Calculated properties

According to DFT-PBE, Pb2ScTa (space group Amm2) has a near-Fermi-level density of states (DOS, window half-width ≈ 0.4 eV) of 0.729 states/eV per atom.

At the GFN1-xTB (tight binding) level, NbSe8W3 (space group Pmm2) (-3% uniaxial strain along [100]) shows an atomic volume of 18 Å³ per atom.

According to optB88-vdW, Ag2PdSn (space group F-43m) (remark: doubtful: it includes the strain energy of another functional's geometry) has a formation energy from the elements of -0.1 eV/atom.

According to mBJ, BiFeLaO6Sc (space group R3) (+2.4% biaxial strain in the (0001) plane, other dimensions held) has a magnetic moment of 0.5 μB/atom.

According to DFT-PBE, EuSi8Sr3 (space group R32) has a formation energy from the elements of -0.4 eV/atom.

According to DFT-PBE, rhombohedral perovskite CsGeI3 has an effective mass of electrons of 0.36 m₀.

According to DFT-PBEsol, ZrVSiGe (space group Pmm2) (at 2.5 GPa) has an a of 3.600 Å, a unit-cell edge length b of 7.279 Å, a c lattice constant of 4.799 Å, a mass per unit volume of 6.413 g cm⁻³, a mean nearest-neighbour (NN) spacing of 2.549 Å and a d_min(Ge–first shell) of 2.499 Å.

According to PW91, Na3NbO8 (space group I-42m) (+2% biaxial strain in the (001) plane) (remark: doubtful) has a directionally averaged hole effective mass (harmonic mean) of 6.293 m₀.

At the DFT-r2SCAN level, WRu3O8 (space group P2/m) (+3% biaxial strain in the (001) plane) shows a strain energy per atom of 15.94 meV atom⁻¹ and a mean in-plane stress σ∥ (positive = tensile) of 8.039 GPa.

In experiments on Se (P3121), the highest zone-centre phonon is 237 cm⁻¹ (Raman-active A1 mode). At the RPBE+D3 level, trigonal Se (space group P3121) (remark: without LO-TO splitting) shows an ω_max(Γ) of 226 cm-1.

At the SevenNet-l3i5 (machine-learned potential) level, N4Sn3 (space group I-43d) shows a polycrystalline shear wave velocity of 2.686 km/s and a Debye temperature derived from elastic moduli of 356.4 K.

According to DFT-r2SCAN, O6Pb2RuTi (space group I4/m) has an atomic volume of 12 Å³ per atom.